DFT results

At the r2SCAN level, CaMnSiO5 (space group C2/c) shows a largest atomic magnetic moment of 2.34 μB, a saturation magnetisation μ_0M_s of 0.00 T and an energy change from FM to the most stable non-FM ordering of -48 meV per magnetic atom.
According to the study of a defect (r2SCAN, against HSE06's band edges), interstitial Ne in 24R-SiC (space group R3m) has a defect formation energy at mid-gap under the most favorable growth conditions of 6.35 eV and an interstitial formation energy at mid-gap (elemental reference) of 6.35 eV.
According to r2SCAN+rVV10, full-Heusler Fe2TiSi has a bulk modulus B of 256 GPa.
At the r2SCAN+rVV10 level, MnHf3Se7 (space group R-3, rhombohedral) shows a net magnetic moment μ of 0.00 μ_B/atom.
According to r2SCAN, Mn2VAl (space group Fm-3m, cubic) has a density of 5.62 g/cm3, a formation energy ΔEcp relative to the most competing phases of -32 meV per atom, an E_coh of 4.04 eV atom⁻¹ and a D(EF) of 0.42 per eV per atom.
According to r2SCAN+U+rVV10, CaCu2O3 (space group Pmmn, orthorhombic) has an atomic volume of 11.7 Å³ per atom.
At the r2SCAN level, TiAl2Si (space group I4/mmm, tetragonal) shows a G-modulus of 93 GPa and an elastic modulus of 223 GPa.
At the r2SCAN+rVV10 level, Li2CdSe2 (103) (space group P42/nmc, tetragonal) shows a γ_surf of 0.48 J/m2.
According to r2SCAN, TaSbO4 (space group C2/c, monoclinic) has an atomic volume of 13.7 Å³ per atom. As measured, TaSbO4 (Pnna) has a volume of 13.37 Å³/atom (diffraction).
At the r2SCAN level, Ta4Mo9Sb4 (space group C2/m) shows a density of 11.18 g/cm3, a formation energy ΔEcp relative to the most competing phases of 89 meV per atom, an E_coh of 5.47 eV atom⁻¹ and a D(EF) of 0.69 per eV per atom.
At the PBEsol level, YPd2Ga (space group P63/mmc, hexagonal) shows an atomic volume of 18.2 Å³ per atom.
According to r2SCAN, without spin-orbit coupling, averaged at 300 K, over all directions, celestine (strontium sulfate) has an average effective mass of holes of 4.09 m_0.
According to r2SCAN, BaLaLuRuSiO3 (space group P4/nmm, tetragonal) has a bulk modulus B of 120 GPa.
At the r2SCAN level, TaCo5 (102) (space group Pmmn, orthorhombic) shows a γ_surf of 2.41 J/m2.
According to HSE06, ZnAl2GeAs4 (space group P2221) has a computed smallest direct band-gap energy Eg,dir of 1.32 eV and a density of 4.47 g/cm3.
According to r2SCAN, HfMoSi (space group Pnma, orthorhombic) has a G-modulus of 113 GPa and an elastic modulus of 286 GPa.
At the r2SCAN level, wakefieldite (yttrium orthovanadate) shows an enthalpy of formation of -3.29 eV atom⁻¹.
According to r2SCAN+rVV10, BaV4Sb2O16 (space group P-3, trigonal) has an atomic volume of 14.6 Å³ per atom.
According to r2SCAN+rVV10, the (11-20) surface of ZnAlAsSe (space group R3m) has an IP of 5.79 eV.
At the r2SCAN level, the (210) surface of TiMo2P (space group I-42m) (remark: perhaps lowered by a distortion) shows a γ_surf of 2.30 J/m2.
At the HSE06 level, Gd2O3 (space group R-3m) shows a computed VBM–CBM gap of 5.00 eV. Experimentally, Gd2O3 (Ia-3) has a band gap of 5.3 eV (approximate).
According to r2SCAN+rVV10, BaPuO3 (barium plutonate) (space group Pnma, orthorhombic) has a bulk modulus B of 129 GPa.
At the r2SCAN level, ZrWCo4 (110) (space group F-43m, cubic) shows a work function φ of 4.25 eV.
At the r2SCAN level, NiZn5As4 (space group P-42m, tetragonal) shows a net magnetic moment μ of 0.00 μ_B/atom.